First-principles data

Mn$_3$Ni$_6$InGa$_2$ (P$\bar{3}$m1) / DFT (PBEsol) / calculated band-gap energy: 0.00 eV
PbGe$_3$ (P$\bar{4}$m2) / DFT (PBE) / calculated band-gap energy: 0.00 eV
ZrMoSiN (R3m), on the lattice of ZrNbSiN / DFT-LDA / N(E) within ~0.2 eV of E$_F$: 0.772 states/eV per atom / mean Fermi speed: 2.822 10⁵ m/s
MgTi$_4$O$_8$ (R$\bar{3}$m), -0.8% biaxial strain in the (0001) plane / r2SCAN meta-GGA / N(E) within ~0.4 eV of E$_F$: 0.333 states/eV per atom / E$_{strain}$: 1.779 meV per atom / half-trace of the in-plane stress tensor (compression negative): -2.847 GPa
NbW$_3$Se$_8$ (Imm2), at 6 GPa / DFT-LDA (remark: doubtful) / N(E) within ~0.4 eV of E$_F$: 0.261 states/eV per atom
CuFeCl$_4$ (Cmmm) / DFT (PBEsol) / ρ: 3.609 g/cm^3 / mean nearest-neighbour distance: 2.347 Å / a-axis length: 7.905 Å / unit-cell parameter b: 8.813 Å / unit cell dimension c: 3.450 Å / average distance from the Cl site to its 3 nearest neighbors: 2.428 Å
Cd3SSeTe (P3m1) / DFT (PBE) (remark: without LO-TO splitting) / top zone-centre optical mode: 251 cm⁻¹
Ni2InSb (Immm) / MACE-MPA-0 (machine-learned potential) / volume: 16.5 A^3/atom
Ti$_3$Nb$_2$Al$_3$ (P6$_3$/mcm), -0.75% biaxial strain in the (10-10) plane / DFT (PBEsol) / volume: 16.8 A^3/atom
TmAg₂B₂C (I4/mmm, #139) / DFT (PBE) / N(E) within ~0.2 eV of E$_F$: 1.349 states/eV per atom / spin polarization ratio near the Fermi energy: -83.98 % / maximum site-projected spin moment: 1.337 μ_B
Ti$_3$Co$_3$Ge$_2$Si (P$\bar{6}$), -1% biaxial strain in the (0001) plane / DFT (PBEsol) / out-of-plane strain normal to (0001): 1.000 %
Pd$_2$InP (Pmn2$_1$) / PET-OMAD-S (machine-learned potential) / Hill shear modulus: 39.35 GPa / Hill-averaged Young's modulus: 107.3 GPa / Poisson's ratio (Voigt–Reuss–Hill average): 0.363 / polycrystalline longitudinal sound velocity: 4.488 km s⁻¹ / aggregate shear-wave velocity V$_S$: 2.083 km s⁻¹ / Debye temperature (elastic): 274.8 K
lanthanum oxytelluride (I4/mmm), -1% biaxial strain in the (001) plane / HSE06 hybrid DFT / calculated band-gap energy: 2.89 eV
Ti$_2$Si$_3$C$_5$ (R3m) / DFT (PBE) / formation energy per atom: -0.19 eV/atom
Sr$_2$ZrTiO$_6$ (Amm2) / TPSS (remark: doubtful) / hole effective mass m$_h$* harmonically averaged over directions: 1.283 m0
Zn$_5$SSe$_3$Te (Imm2), +3% biaxial strain in the (001) plane / DFT (PBEsol) / electron effective mass m*: 0.09 m0
GaAlPSb (I2$_1$2$_1$2$_1$) / DFT (PBE) / volume: 25.2 A^3/atom
NbW2Mo (Pmmm) / DFT (PBE) / N(E) within ~0.2 eV of E$_F$: 0.434 states/eV per atom / mean Fermi speed: 7.497 10⁵ m/s
RhCo$_3$Si$_4$ (R3) / MACE-MPA-0 (machine-learned potential) / volume: 11.4 A^3/atom
Mg$_3$In$_3$Si$_2$ (Pm), -2.4% biaxial strain in the (001) plane / DFT (PBE) / N(E) within ~0.2 eV of E$_F$: 0.344 states/eV per atom / E$_{strain}$: 6.606 meV per atom / half-trace of the in-plane stress tensor (compression negative): -1.981 GPa
SbAlP$_2$ (Cm) / DFT (PBEsol) / average distance from the Sb site to its 4 nearest neighbors: 2.719 Å
SnMgO$_2$ (P4mm) / DFT-LDA / calculated band-gap energy: 1.31 eV
Bi$_5$SbTe$_9$, nanosheet, +1% biaxial strain in its plane / HSEsol / ionization potential (IP): 5.69 eV
YScInN3 (Cmmm) / PET-OMat-S+D3(BJ) (machine-learned potential) / volume: 12.9 A^3/atom
CaSrTi2O6 (Amm2) / DFT (PBE) / static relative permittivity: 65.3 [experiment: Sr0.5Ca0.5TiO3 (alloy): static permittivity = 236 (ceramic, at 1.2 GHz)]
FeNiB$_2$ (Pmn2$_1$) / DFT-LDA (remark: doubtful) / N(E) within ~0.2 eV of E$_F$: 0.277 states/eV per atom
CdZnSSe (P3m1), on the lattice of HgZnSSe / HSE06 hybrid DFT / calculated lowest direct bandgap: 1.681 eV [experiment: Cd0.5Zn0.5S0.5Se0.5 (wurtzite, P63mc): band gap = 2.43 eV (film, 300 K, optical transmission)]
Ce$_2$O$_2$S (P$\bar{3}$m1) / DFT (PBE) / volume: 18.4 A^3/atom
Sc$_3$In$_2$N$_5$ (Immm) / DFT (PBE) (remark: doubtful: it includes the strain energy of another functional's geometry) / formation energy per atom: -0.98 eV/atom
CaZnCl$_4$ (P2/m) / SevenNet-0+D3(BJ) (machine-learned potential) / frequency of the lowest Γ-point optical mode (negative values denote imaginary frequencies): 68.98 cm⁻¹
CsCdAs$_3$O$_6$ (R3) / PBE0@PBE / calculated lowest direct bandgap: 4.723 eV
PrCuO$_2$ (R$\bar{3}$m) / TPSS / N(E) within ~0.2 eV of E$_F$: 1.114 states/eV per atom / mean Fermi speed: 0.559 10⁵ m/s / spin polarization ratio near the Fermi energy: 100 % / maximum site-projected spin moment: 1.904 μ_B